Computed values

## HfNbC2 [R3m]
r²SCAN results
net spin moment: 0.0 μB per atom

## Ti47AuIn16 [Cm]
r²SCAN results
calculated electronic band gap: 0.0 eV

## lead mercury zinc oxide (PbHg8Zn7O16) [C2/m, #12], spin-restricted
r2SCANh results
mass density: 9.31 g/cm^3

## CsCl-type TaMo
r2SCAN+rVV10 results
heat of formation: -0.2 eV/atom

## magnesium palladium silicide (MgPd2Si) [Cmcm, #63]
r²SCAN results
net spin moment: 0.0 μB per atom

## La1 O1 Si1 [P4/nmm, #129]
r²SCAN results
net spin moment: 0.0 μB per atom

## Nb-W-Mo compound Nb4W2Mo3 [P-3m1, #164]
r²SCAN results
r²SCAN adsorption energy of O: -2.33 eV
r²SCAN adsorption energy of C: 0.51 eV
r²SCAN adsorption energy difference ΔE_C* − ΔE_O*: 2.84 eV

## rubidium palladium selenide (Rb2PdSe2) [Immm, #71]
HSE06 results
calculated electronic band gap: 1.8 eV

## yttrium indium gallium telluride (Y7In8GaTe16) [R-3m, #166], (0001) surface
r²SCAN results
remark: perhaps lowered by a distortion
surface energy σ: 0.2 J m⁻²

## barium disulfide (BaS2) [C2/c, #15]
r2SCAN+rVV10 results
static relative permittivity εr screening a point charge: 9.1

## cadmium zinc sulfide (CdZn3S4) [P-43m, #215], neutral Zn vacancy, Zn-rich growth conditions
r²SCAN results
E_form: 4.6 eV

## Ag1 Al1 P2 Se6 [C2, #5]
the study of doping limits (r2SCAN+rVV10, against HSE06's band edges) results
n-type doping limit below the conduction band minimum: 1.02 eV
p-type doping limit above the VBM: -0.26 eV

## europium vanadium oxide (Eu3V2O7) [I4/mmm, #139]
r²SCAN results
V/N: 12 Å³/atom

## Zr4AlN2 [Cmcm], (130) surface
r²SCAN results
remark: on (130), next to Zr
r²SCAN barrier height ΔE‡ for dissociating adsorbed H2O: 0.30 eV
adsorption energy ΔE_ads of H2O dissociated into neighboring fragments, calculated with r2SCAN: -2.86 eV
r2SCAN TS energy for H2O dissociation relative to the gas-phase molecule and clean surface: -0.597 eV

## Ag2GeS3 [Cmc21]
HSE06+D3 results
calculated electronic band gap: 1.8 eV
experimental value: optical gap = 2.04 eV (extrapolated as for an indirect gap, at an unstated temperature, by diffuse reflectance, on a polycrystalline sample)

## cesium cadmium gold sulfide (CsCdAuS2) [Cmme, #67]
G0W0 with spin-orbit coupling results
calculated electronic band gap: 3.5 eV
experimental value: CsCdAuS2 (orthorhombic): band gap = 3.06 eV